triclinic ZnGa2S2TeSe [P1] was studied in LAK, where its E_onset (α = 10 μm⁻¹) equals 3.084 eV, its reflectivity at 589 nm equals 21.96 %, its index of refraction at 589 nm equals 2.764, its optical constant k at λ = 589 nm equals 0.000, its index of refraction at 193 nm equals 2.347 and its optical constant k at λ = 193 nm equals 2.035. tetragonal CrPt5P [P4/mmm] (all spins aligned parallel) was studied in AM05, where its volume per atom equals 14.7 Å3/atom. wolframite-type MgWO4 (uniaxially strained by -1.5% along [010], zero transverse strain) was studied in TM, where its energy relative to the unstrained structure equals 2.117 meV per atom and its uniaxial stress (+ tensile, − compressive) equals -3.655 GPa. trigonal SnGeTe3 [P-31m] was studied in HSE06 hybrid DFT (remark: doubtful: it includes the strain energy of another functional's geometry), where its formation energy per atom equals -0.15 eV/atom. In the lab, UGeS (P4/nmm) shows an ordered moment of 1.26 μB (for U, 4 K, neutron powder diffraction). Within r2SCAN meta-GGA, tetragonal UGeS [P4/nmm] is found to have a DOS near EF (about ±0.2 eV) of 1.130 states/eV per atom, an electron spin polarization in an energy window around EF of 86.79 % and a maximum local spin moment of 2.199 μB. tetragonal YCo2P2 [I4/mmm] was studied in HSE06 hybrid DFT (remark: doubtful: it includes the strain energy of another functional's geometry), where its formation energy per atom equals -1.02 eV/atom. Within WC, cubic YbPt [Pm-3m] (biaxial ε∥ = -1.2%, (111) plane) (remark: doubtful: the average over energy may be far from the value at the Fermi level itself, and can even change the other way) is found to have a DOS near EF (about ±0.2 eV) of 9.587 states/eV per atom. orthorhombic CsNa2P [Pmmn] was studied in HSE06 hybrid DFT, where its computed smallest direct gap equals 1.029 eV. orthorhombic Hf4TiMo [Amm2] (at 8 GPa) was studied in HSE12s, where its computed band-gap energy equals 0.00 eV. Within PBEsol+DMFT, NiCoSn4 [I422] is found to have a largest long-lived d-shell local moment in the paramagnetic state of 0.172 μB, a maximum instantaneous local moment of a d shell of 1.382 μB and a quasiparticle mass renormalization of 1.259. Within TPSS, tetragonal Fe7Ge [I4/mmm] is found to have a DOS near EF (about ±0.2 eV) of 0.808 states/eV per atom, an electron spin polarization in an energy window around EF of -38.15 % and a maximum local spin moment of 2.452 μB. tetragonal NbRu5RhAl5 [I-4m2] was studied in DFT (PBEsol), where its volume per atom equals 13.6 Å3/atom. monoclinic ordered HfV3Si0.5Ge1.5 [C2] (lattice fixed to that of Hf2Ta6SiGe3) was studied in r2SCAN meta-GGA, where its reflectivity at 589 nm equals 53.38 %, its index of refraction at 589 nm equals 3.113, its optical constant k at λ = 589 nm equals 3.129, its index of refraction at 193 nm equals 1.508 and its optical constant k at λ = 193 nm equals 2.368. Nb2Mn4GeSi [P4/mmm] was studied in r2SCAN meta-GGA (remark: doubtful: it relaxed to a cell whose proportions differ from the given one's by over 8%; without LO-TO splitting), where its ω_max(Γ) equals 295 1/cm. Within DFT-LDA, tetragonal TiHfCN [P4/mmm] is found to have a formation energy per atom of -1.57 eV/atom. Within DFT-LDA, orthorhombic Pt3Al [Cmmm] is found to have a DOS near EF (about ±0.2 eV) of 0.479 states/eV per atom and an average Fermi velocity of 4.724 10⁵ m/s. monoclinic In4P2BiSb [Pm] (ordered, space group Pm, 83% unlike pairs) was studied in DFT (PBEsol), where its formation energy per atom equals -0.04 eV/atom. tetragonal Rh4CuAl5 [P4/mmm] was studied in MACE-MPA-0 (machine-learned potential), where its volume per atom equals 13.4 Å3/atom. rhombohedral Mo3NbC2N2 [R-3m] was studied in optPBE-vdW, where its volume per atom equals 10.7 Å3/atom. monoclinic Ni3Pd3InSn [Pm] (biaxial ε∥ = +1%, (010) plane) was studied in r2SCAN meta-GGA, where its maximum first-shell bond length around indium equals 2.884 Å and its out-of-plane strain normal to (010) equals -0.860 %. Sc2FeCo3 [R-3m] was studied in r2SCAN meta-GGA, where its volume per atom equals 13.9 Å3/atom. Within HSE06 hybrid DFT, orthorhombic CuAlSSe [I212121] (biaxial ε∥ = +1%, (010) plane) is found to have a computed smallest direct gap of 2.655 eV. cubic Ba2LaSbO6 [Fm-3m] was studied in HSE06 hybrid DFT, where its computed band-gap energy equals 5.90 eV. orthorhombic PbHg4SeTe4 [Imm2] (lattice fixed to that of CdHg4SeTe4) was studied in HISS+SOC, where its computed smallest direct gap equals 1.290 eV.